At the GW (G0W0@r2SCAN) level, Sr2CaPbTe4 (space group P2/m) (+1.5% uniaxial strain along [001], other dimensions held) shows a calculated band gap of 2.97 eV.

At the HSE06 level, Na2TeBr4I2 (space group C2/m) shows a calculated band gap of 2.55 eV.

According to DSH+SOC, orthorhombic YInO3 (biaxially strained by +3% in the (001) plane) has a calculated band gap of 5.11 eV. Experimentally, unstrained YInO3 (P63cm) has a band gap of 3.8 eV (powder, diffuse reflectance edge).

At the sX-LDA level, Li3P (space group Pm-3n) shows a calculated band gap of 1.32 eV.

According to r2SCAN, ScTi3Ag4 (space group I4mm) (at the lattice parameters of Zr3ScAg4) has a calculated band gap of 0.00 eV.

At the HSE06 level, Ta4AlW5 (space group P4/mmm) shows a calculated band gap of 0.00 eV.

At the HSE06 level, Ca2CuN2 (space group C2/m) shows a calculated band gap of 1.22 eV.

According to OFR2, V4GaC2P (space group P-6m2) has a calculated band gap of 0.00 eV.

At the HSE06 level, Pt4Al3Ge (space group Pm) (remark: doubtful: it relaxed to a cell whose proportions differ from the given one's by over 8%) shows a calculated band gap of 0.00 eV.

At the HSE06 level, MgTiRhIn (space group F-43m) shows a calculated band gap of 0.84 eV.

At the mBEEF level, hexagonal CoS shows a calculated band gap of 0.00 eV.

At the r2SCAN level, Hg3SeTe2 (space group I-4m2) shows a calculated band gap of 0.00 eV.